{"formula": "Pb₇SnTe₈", "sg": "P4/mmm, no. 123", "xc": "PBEsol", "ΔE_f [eV/atom]": -0.36}
{"formula": "CaAg2SiTe4", "sg": "I-42m", "xc": "PBEsol", "ΔE_f [eV/atom]": -0.37}
{"formula": "MgPb₃O₄", "sg": "P4̄3m, no. 215", "xc": "MACE-MPA-0 (machine-learned potential)", "ΔE_f [eV/atom]": -1.41}
{"formula": "Li₃Hg₂In₃Te₈", "sg": "P4̄, no. 81", "xc": "LDA", "remark": "doubtful: it includes the strain energy of another functional's geometry", "ΔE_f [eV/atom]": -0.46}
{"formula": "YZrPt₄Al₂", "sg": "P6̄m2, no. 187", "xc": "PET-OMat-S (machine-learned potential)", "ΔE_f [eV/atom]": -1.16}
{"formula": "Ca₄Sn₆AlZn", "sg": "P1, no. 1", "xc": "optB88-vdW", "ΔE_f [eV/atom]": -0.48}
{"formula": "AlRh₆Si₄", "sg": "P6̄m2, no. 187", "xc": "HSE06", "ΔE_f [eV/atom]": -0.96}
{"formula": "HfCrSi₂C₄", "sg": "P3m1, no. 156", "xc": "SevenNet-0 (machine-learned potential)", "ΔE_f [eV/atom]": -0.09}
{"formula": "Rh₂Ni₄In₂BC", "sg": "I4/mmm, no. 139", "xc": "SevenNet-l3i5 (machine-learned potential)", "ΔE_f [eV/atom]": -0.20}
{"formula": "Mg₂SnGeO₆", "sg": "C2/m, no. 12", "xc": "MACE-MPA-0+D3(BJ) (machine-learned potential)", "ΔE_f [eV/atom]": -2.23}
{"formula": "Sr₃CaAu", "sg": "Pm3̄m, no. 221", "xc": "PBEsol", "ΔE_f [eV/atom]": -0.28}
{"formula": "Li3BiTe4", "sg": "Cmmm", "xc": "r2SCAN+SOC", "remark": "doubtful: it includes the strain energy of another functional's geometry", "ΔE_f [eV/atom]": -0.58}
{"formula": "Hf₂ReS₃Te₃", "sg": "P3m1, no. 156", "xc": "LDA", "ΔE_f [eV/atom]": -0.89}
{"formula": "HfAuIn", "sg": "F4̄3m, no. 216", "xc": "PET-MAD-S 1.6 (machine-learned potential)", "ΔE_f [eV/atom]": -0.45}
{"formula": "rutile tin dioxide", "observed": "formation enthalpy = -580.9 kJ/mol, or -2.007 eV/atom (298 K, Barin thermochemical tables)", "xc": "RPA@r2SCAN", "ΔE_f [eV/atom]": -1.93}
{"formula": "La₃Ga₂", "sg": "I4/mmm, no. 139", "xc": "optB88-vdW", "remark": "doubtful: it includes the strain energy of another functional's geometry", "ΔE_f [eV/atom]": -0.43}